Simulation summary

HISS run on hexagonal FeGe, +3% biaxial strain in the (10-10) plane, other dimensions held finished: computed Eg = 0.00 eV [lab value: unstrained FeGe (hexagonal kagome (CoSn type), P6/mmm): band gap = 0 eV (metallic, no gap)]
DFT-LDA run on Cu2 Hg1 Pb1 Se4 (space group I-42m, no. 121) finished: computed Eg = 0.00 eV
WC run on Au1 Ba2 Ca1 (space group P4/mmm, no. 123), on the lattice of Ba2SrAu finished: computed Eg = 0.00 eV
optB88-vdW run on As2 Hg2 Sr1 (space group R-3m, no. 166), on the lattice of SrSn2As2 finished: computed Eg = 0.00 eV
DD-PBE0 run on CaAgSeBr (space group R-3m) finished: computed Eg = 3.04 eV
r²SCAN+D4 run on Mg2 S1 Se2 Te3 Zn4 (space group Pm, no. 6) finished: computed Eg = 1.60 eV
HSE run on F1 Hg1 O2 Sb1 (space group P21/m, no. 11) finished: computed Eg = 2.07 eV
DFT-LDA run on Cs1 Ga1 Te2 (space group C2, no. 5) finished: computed Eg = 1.42 eV
HSE run on Ge1 Si2 (space group I41/amd, no. 141), at 0.5 GPa finished: computed Eg = 1.07 eV
HSE run on Ag1 Bi1 Sr1 (space group I41md, no. 109) finished: computed Eg = 0.00 eV
r²SCAN run on Mg1 Pb1 S4 Sn1 Zn1 (space group P2/m, no. 10), +1.2% uniaxial strain along [010] (remark: doubtful: the gap is so narrow that the bands may be crossed or inverted) finished: computed Eg = 0.12 eV
r²SCAN-L run on chalcopyrite Ga2SbAs finished: computed Eg = 0.41 eV [lab value: GaAs0.5Sb0.5 (alloy, F-43m): band gap = 0.81 eV]
HSE run on Ga2 Mg1 Se2 Te2 (space group C2, no. 5), -1% biaxial strain in the (100) plane finished: computed Eg = 2.37 eV
GGA-PBEsol run on Cd1 Pb1 Sb2 (space group I-42d, no. 122) finished: computed Eg = 0.00 eV
r²SCAN run on Ga3AlBSb5 (space group Imm2) finished: computed Eg = 0.15 eV
GGA-PBEsol run on vacancy-ordered double perovskite Cs2TiCl6 finished: computed Eg = 2.23 eV [lab value: Cs2TiCl6 (Fm-3m): optical gap = 2.54 eV (film, optical absorption onset)]
HSE run on BaAu2O4 (space group I41/a), -1.2% uniaxial strain along [001] finished: computed Eg = 3.17 eV
HSE run on Ca1 H1 N1 (space group Pnma, no. 62) finished: computed Eg = 3.43 eV
HSE run on Nb2 Pd1 (space group Fmmm, no. 69), -1% biaxial strain in the (100) plane finished: computed Eg = 0.00 eV
HSE run on Al1 Rh2 Zn1 (space group Fm-3m, no. 225), +2% uniaxial strain along [001], other dimensions held finished: computed Eg = 0.00 eV
HSE run on La1 Li1 Pb1 Se1 Te2 (space group Cmcm, no. 63) finished: computed Eg = 1.91 eV
HSE run on O4 Pb3 Sr1 (space group Pm, no. 6) finished: computed Eg = 2.70 eV
WC run on Li1 Sr1 Zn1 (space group P4/nmm, no. 129) finished: computed Eg = 0.00 eV
HSE run on Cu1 La1 Te1 (space group P-6m2, no. 187), on the lattice of LaPdTe finished: computed Eg = 0.00 eV
HSE run on Cs2 In1 Sb1 (space group Amm2, no. 38) finished: computed Eg = 0.61 eV
HSE run on Ba1 Mg4 Sr1 (space group Imm2, no. 44), on the lattice of BaSrAl4 finished: computed Eg = 0.00 eV
r²SCAN run on Ga2 In2 S3 Se1 (space group Cm, no. 8) finished: computed Eg = 1.42 eV
GGA-PBEsol run on In4 O8 Sn1 (space group C2/m, no. 12) finished: computed Eg = 1.15 eV
DFT-LDA run on Ag2CdSiTe4 (space group I-42m) (remark: doubtful: the gap is so narrow that the bands may be crossed or inverted) finished: computed Eg = 0.08 eV
r²SCAN run on In5AlAs2Sb4 (space group P3m1), -2% biaxial strain in the (0001) plane finished: computed Eg = 0.00 eV
SOGGA11 run on As4 Hf1 Rh4 Ti3 (space group P-43m, no. 215) finished: computed Eg = 0.87 eV
DFT-LDA run on Os1 P1 Sb1 (space group Pmn21, no. 31) finished: computed Eg = 0.36 eV